With PET-OMat-S (machine-learned potential), we obtain for GaCuTi₄N₂ (space group P6̄m2) a ΔH_f of -1.09 eV/atom.
Calculations on ZnPtTiMg (space group F4̄3m) with SOGGA11 yield a density of electronic states g(E) within roughly 0.2 eV on either side of the Fermi level of 0.510 states/eV per atom, a ⟨v_F⟩ of 2.929 10⁵ m/s, a shear modulus (VRH average) of 47.55 GPa, an E_Hill of 125.7 GPa, an elastic stiffness coefficient c11 of 145.7 GPa and an elastic stiffness coefficient c12 of 103.0 GPa.
With LDA, we obtain for Y₃MgC (space group Pm3̄m) (remark: doubtful: the average over energy may be far from the value at the Fermi level itself, and can even change the other way) a density of electronic states g(E) within roughly 0.2 eV on either side of the Fermi level of 1.406 states/eV per atom.
Calculations on Ni3In (space group Pm-3m) with r2SCAN yield a magnetization M of 0.23 μB per atom.
With HSE06, we obtain for ordered In₀.₅Al₀.₅N (space group R3m) a calculated minimum direct energy gap of 1.939 eV. As measured, In0.5Al0.5N (alloy, wurtzite, P63mc) has an optical gap of 2.56 eV (film, sputtered on sapphire, degenerate n-type 10^20-10^21 cm-3, Burstein-Moss shifted).
With HSE06, we obtain for CdZn3S2Se2 (space group Pm) a ΔH_f of -0.87 eV/atom.
Calculations on Ge₅Si₂C (space group P3m1) with SevenNet-0 (machine-learned potential) yield a ΔH_f of 0.23 eV/atom.
With PBEsol, we obtain for SrPdAg4 (space group P-6m2) a wavenumber of the lowest-lying optical phonon at the Brillouin zone centre (negative if imaginary) of 57.88 cm^-1.
With r2SCAN, we obtain for ScFr₃F₆ (space group I4/m) a lattice constant a of 6.807 Å, a lattice constant c of 9.994 Å, a theoretical density of 5.938 g cm⁻³, an average nearest-neighbor distance of 2.336 Å and a mean separation ⟨d⟩ between francium and its 6 closest neighbors of 3.129 Å.
Calculations on FeMnNb₄Ta₄ (space group Cmmm) with PBEsol yield a density of electronic states g(E) within roughly 0.2 eV on either side of the Fermi level of 0.776 states/eV per atom.
With r2SCAN, we obtain for Sn₂Pb₂HgTe₅ (space group Imm2) a density of electronic states g(E) within roughly 0.2 eV on either side of the Fermi level of 0.247 states/eV per atom.
With HSE06, we obtain for AlV₃Nb₂ (space group R3̄m) (-2.4% (112̄0) biaxial strain) a volume of 14.7 Å³/atom.
With r2SCAN, we obtain for NaICl₂ (space group C2/c) (+2% (001) biaxial strain) an E(ε) − E(0) of 1.429 meV per atom and an average in-plane stress (tensile positive) of 0.354 GPa.
Calculations on bixbyite Al2O3 (space group Ia-3) with mBJ yield a calculated minimum direct energy gap of 7.479 eV. In the lab, Al2O3 (corundum (alpha), R-3c) shows an optical gap of 8.8 eV (300 K, optical spectroscopy).
Calculations on Ba2Ra4As3I3 (space group P-1) with r2SCAN (remark: doubtful) yield a hole effective mass m_h* harmonically averaged over directions of 1.768 m_0.
With mBEEF, we obtain for Nb₂Ba₂O₇ (space group C2/m) (under uniaxial strain of +3% in the [010] direction) a volume of 20.7 Å³/atom.
With r2SCAN, we obtain for Ga₃BP₃As (space group Amm2) (remark: doubtful) a total (electronic + ionic) dielectric constant of 11.6.
Calculations on Nb₂WCN₂ (space group Amm2) with PET-OMat-S (machine-learned potential) yield a K_0 of 332 GPa.
With HSE06, we obtain for AgAlO2 (space group Pna21) (-3.6% biaxial strain in the (001) plane, other dimensions held) a calculated E_g of 2.51 eV. As measured, unstrained AgAlO2 (Pna21) has a band gap of 2.8 eV (powder).
Calculations on Cu₂GeSeTe₂ (space group Cmc2₁) with PET-OMat-S (machine-learned potential) yield a shear modulus (VRH average) of 17.52 GPa, an E_Hill of 47.21 GPa, a highest Γ-point phonon frequency of the simulation cell of 212.0 cm^-1, a Poisson's ratio ν_H in the Hill approximation of 0.347, a speed of sound (longitudinal, polycrystalline) of 3.616 km s⁻¹ and a transverse elastic wave velocity in the polycrystal of 1.749 km s⁻¹.
With PET-OMAD-S (machine-learned potential), we obtain for In₄AgAu (space group P4/mmm) a volume of 23.4 Å³/atom.
With r2SCAN, we obtain for AlTaTiN (space group P6̄m2) a bulk resistivity at room temperature of 26.5 μΩ·cm.
Calculations on AgCuBeGeSe₄ (space group I4̄) with r2SCAN yield a lattice constant a of 5.429 Å, a lattice constant c of 11.78 Å, a theoretical density of 5.442 g cm⁻³ and an average nearest-neighbor distance of 2.354 Å.
Calculations on TlKSeS (space group Ima2) with r2SCAN yield a lattice constant a of 7.026 Å, a cell parameter along the b axis of 8.000 Å, a lattice constant c of 7.988 Å, a theoretical density of 5.244 g cm⁻³, an average nearest-neighbor distance of 2.818 Å and a min. Tl–1NN distance of 2.584 Å.